Mg6Ca2SrN6 [No. 162] / LMBJ / computed Eg 3.40 eV
SnAuBa [No. 194], -0.75% (11-20) biaxial strain / HSEsol / lowest zone-centre optic mode frequency (negative when imaginary) 37.53 cm-1
molybdenum mononitride [No. 194], -1.2% (10-10) biaxial strain / PET-OMAD-S (machine-learned potential) (remark: without LO-TO splitting) / maximum zone-center phonon frequency (no LO-TO splitting) 647 cm-1
magnesium boron nitride [No. 123], input structure in space group P4/mmm / PET-OMat-S (machine-learned potential) / V/N 10.9 Å3/atom; vs experiment: Mg3BN3 (P63/mmc): volume 12.46 Å³/atom (diffraction)
Mg7S3SeTe3 [No. 160] / hybrid DFT (HSE06) / me* 0.25 mₑ
In2Ag3 [No. 164] / DFT (PBEsol) / DOS near EF (about ±0.2 eV) 0.262 states/eV per atom / isotropically averaged Drude plasma energy 6.534 eV / ħω_p,ab 6.670 eV / Drude plasma frequency for light polarized along c 6.253 eV / ρ0λ averaged over transport directions 13.59 10⁻¹⁶ Ω m² / product of resistivity and electron mean free path in the ab plane 13.03 10⁻¹⁶ Ω m²
AlCd4 [No. 71] / DFT (r2SCAN) / crystal density 7.588 g/cm3 / cell length a 2.972 angstrom / b 4.296 angstrom / lattice constant c 16.34 angstrom / Cd-site bond length averaged over the 12 nearest neighbours 3.104 angstrom
Ga3Al2P3Sb2 [Imm2] / mBEEF / me* 0.32 mₑ